Computed values

According to revPBE, PtHg$_{2}$ (No. 123) has a V/N of 23.7 Å³ per atom. Experiment gives it a volume of 21.33 Å³/atom (diffraction).
According to optB86b-vdW, NaCrSi$_{2}$O$_{6}$ (No. 15) has a V/N of 10.6 Å³ per atom. In the lab, it shows a volume of 10.46 Å³/atom (diffraction).
According to r2SCAN, at 300 K with vibrations, PtAs2 (Pa-3) has a V/N of 18.2 Å³ per atom. Experimentally, it has a volume of 17.70 Å³/atom (diffraction).
According to revPBE+D3, 2H-molybdenum diselenide has a V/N of 18.9 Å³ per atom.
At the revPBE level, skutterudite cobalt triarsenide shows a V/N of 17.9 Å³ per atom. Experimentally, it has a volume of 17.26 Å³/atom (diffraction).
At the vdW-DF3-opt2 level, Pb2VO2(SeO3)2Cl (P21) shows a V/N of 15.6 Å³ per atom. Measurements on it find a volume of 15.75 Å³/atom (293 K, diffraction).
According to r2SCAN, CuSe$_{3}$Br (No. 53) has a V/N of 26.4 Å³ per atom. In the lab, it shows a volume of 24.80 Å³/atom (diffraction).
According to PBE0, LaCuOS (P4/nmm) has a V/N of 17.0 Å³ per atom. Measurements on it find a volume of 17.00 Å³/atom (diffraction).
At the vdW-DF2 level, MgB4 (Pnma) shows a V/N of 9.1 Å³ per atom. In experiments on it, the volume is 9.04 Å³/atom (diffraction).
According to PBE0, K$_{4}$Si$_{23}$ clathrate has a V/N of 20.1 Å³ per atom. Experimentally, it has a volume of 20.24 Å³/atom (diffraction).
According to PET-OMat (a learned potential that was trained on PBE), at its own relaxed structure and not DFT's, pyrite-type manganese ditelluride (No. 205) has a V/N of 21.4 Å³ per atom. As measured, it has a volume of 27.89 Å³/atom (diffraction).
According to rev-vdW-DF2, chalcopyrite copper indium telluride has a V/N of 30.7 Å³ per atom. In experiments on CuInTe2 (I-42d), the volume is 29.33 Å³/atom (diffraction).
According to BEEF-vdW, lead sesquioxide (No. 14) has a V/N of 16.6 Å³ per atom. Measurements on it find a volume of 15.28 Å³/atom (diffraction).
At the PBEsol level, RuB2-type osmium diboride shows a V/N of 9.1 Å³ per atom. When it is measured, the volume is 9.18 Å³/atom (diffraction).
According to vdW-DF2, iodargyrite (silver iodide) has a V/N of 40.2 Å³ per atom. When AgI (P63mc) is measured, the volume is 34.03 Å³/atom (diffraction).
At the r2SCAN level, SrHfO3 (Pnma) shows a V/N of 13.6 Å³ per atom.
According to LDA, CoSb2O6 (P42/mnm) has a V/N of 11.0 Å³ per atom. When it is measured, the volume is 11.14 Å³/atom (diffraction).
At the r2SCAN level, mercury telluride (No. 216) shows a V/N of 35.4 Å³ per atom. Experimentally, it has a volume of 33.50 Å³/atom (diffraction).
According to PET-OMATPES (a learned potential that was trained on r2SCAN), at its own relaxed structure and not DFT's, tricalcium tungstate (No. 14) has a V/N of 12.9 Å³ per atom. When it is measured, the volume is 12.91 Å³/atom (diffraction).
At the r2SCANh level, titanium beryllide (No. 139) shows a V/N of 8.5 Å³ per atom.
At the r2SCANh level, columbite cobalt niobate shows a V/N of 11.3 Å³ per atom. When CoNb2O6 (Pbcn) is measured, the volume is 11.32 Å³/atom (diffraction).
At the r2SCAN level, barium magnesium fluoride (No. 36) shows a V/N of 14.5 Å³ per atom. When it is measured, the volume is 14.47 Å³/atom (150 K, diffraction).
According to PBE, zinc-blende CdSe (F-43m) has a V/N of 29.7 Å³ per atom. Measurements on CdSe (P63mc) find a volume of 28.05 Å³/atom (diffraction).
According to rev-vdW-DF2, yttrium chloride (No. 12) has a V/N of 30.1 Å³ per atom. Measurements on it find a volume of 31.05 Å³/atom (diffraction).
At the revPBE level, FeB-type titanium monosilicide (No. 62) shows a V/N of 15.2 Å³ per atom.
At the optB88-vdW level, NaInTe$_{2}$ (No. 140) shows a V/N of 31.5 Å³ per atom. As measured, NaInTe2 (I4/mcm) has a volume of 31.53 Å³/atom (diffraction).
According to r2SCAN-L, BaCuTeF (P4/nmm) has a V/N of 23.0 Å³ per atom.
At the revPBE+D3 level, Ni2ZrSn (Fm-3m) shows a V/N of 15.0 Å³ per atom. Measurements on it find a volume of 15.38 Å³/atom (diffraction).
At the vdW-DF3-opt2 level, marcasite-type osmium diphosphide shows a V/N of 14.8 Å³ per atom. Experimentally, it has a volume of 14.64 Å³/atom (diffraction).
At the revPBE level, vulcanite copper monotelluride (remark: it relaxed far from the starting structure) shows a V/N of 35.0 Å³ per atom. In experiments on it, the volume is 21.37 Å³/atom (diffraction).
At the PBE+D3 level, CeOs$_{4}$P$_{12}$ (No. 204) shows a V/N of 15.3 Å³ per atom.
According to r2SCAN+rVV10, BaV6O11 (P63/mmc) has a V/N of 10.6 Å³ per atom.